Calculated properties

* KTl3MnV2TeO12 (P1, triclinic): r2SCAN meta-GGA V/N 16.2 Å³ per atom
* Nb2TeSe3I4 (P1): r²SCAN+D4 V/N 31.9 Å³ per atom
* wurtzite MgS (P63mc): r²SCAN+rVV10 V/N 22.5 Å³ per atom [measured: MgS (Fm-3m): volume = 17.61 Å³/atom (diffraction)]
* FeCo3Si8 (Pm-3m, cubic): r2SCAN meta-GGA V/N 12.6 Å³ per atom
* RhPdAuIn2 (Amm2): r²SCAN+rVV10 V/N 16.9 Å³ per atom
* Hf2NiAl3 (R-3m, rhombohedral): r2SCAN meta-GGA V/N 16.1 Å³ per atom
* Cu2InAlS4 (I-4, tetragonal): r²SCANh V/N 19.8 Å³ per atom
* CdF2 (cadmium difluoride) (P4_2/mnm, tetragonal): r²SCAN+rVV10 V/N 15.1 Å³ per atom [measured: CdF2 (Fm-3m): volume = 13.03 Å³/atom (diffraction)]
* Al2IrO6 (P4_2/mnm, tetragonal): r2SCAN meta-GGA V/N 9.5 Å³ per atom
* Hf3SiO8 (I-42m, tetragonal): r²SCAN+rVV10 V/N 10.5 Å³ per atom
* Pb2Ru2O7 pyrochlore: r2SCAN meta-GGA V/N 12.5 Å³ per atom
* Fe2Ag3B (P2_1/m, monoclinic): r2SCAN meta-GGA V/N 13.4 Å³ per atom
* Nb48CuC24 (P-31m, trigonal), NSP calculation: r2SCAN meta-GGA V/N 14.0 Å³ per atom
* LaBi2CuO4Br2 (I-4m2): HSE06 hybrid DFT V/N 19.4 Å³ per atom
* Hf2(BO4)(AsO4) (I-4): r2SCAN meta-GGA V/N 9.4 Å³ per atom
* La2CuInS5 (Cmc2_1, orthorhombic): r²SCAN+rVV10 V/N 21.3 Å³ per atom
* Ga2SbP (I-42d, tetragonal): r²SCAN+rVV10 V/N 23.9 Å³ per atom
* NiSb23O33(OH)3·H2O (P1, triclinic): r2SCAN meta-GGA V/N 16.1 Å³ per atom
* Sc2TaS6 (R-3, rhombohedral): vdW-DF-cx V/N 20.4 Å³ per atom
* Ti6N5 (C2/m, monoclinic): GGA-PBEsol V/N 10.1 Å³ per atom
* tetragonal diruthenium trisilicide: r2SCAN meta-GGA V/N 13.7 Å³ per atom [measured: volume = 13.47 Å³/atom (diffraction)]
* Y3IrSn2 (Pnma, orthorhombic): r2SCAN meta-GGA V/N 26.2 Å³ per atom
* HfTi2 (P6/mmm, hexagonal): r2SCAN meta-GGA V/N 19.1 Å³ per atom
* GaGe2As (Pmn21): r2SCAN meta-GGA V/N 22.9 Å³ per atom
* AlF3 (Fd-3m): r2SCAN meta-GGA V/N 13.9 Å³ per atom [measured: AlF3 (R-3c): volume = 10.90 Å³/atom (diffraction)]
* Sr3WO6 (tristrontium tungstate) (P2_1/c, monoclinic): r2SCAN meta-GGA V/N 14.8 Å³ per atom
* Pd18P23S13 (P1, triclinic): r2SCAN meta-GGA V/N 18.1 Å³ per atom
* Cs5NiAs2 (P-3m1, trigonal): r2SCAN meta-GGA V/N 50.7 Å³ per atom
* HfNb3S6 (P6_322, hexagonal): r2SCAN meta-GGA V/N 18.8 Å³ per atom
* CsRbSe2 (Pmc2_1, orthorhombic): r²SCAN+rVV10 V/N 34.8 Å³ per atom
* U3Ni3Sb4 (I-43d): r²SCAN+rVV10 V/N 20.7 Å³ per atom
* CsRbIn2Sb2Te2 (P-1, triclinic): r²SCAN+rVV10 V/N 40.1 Å³ per atom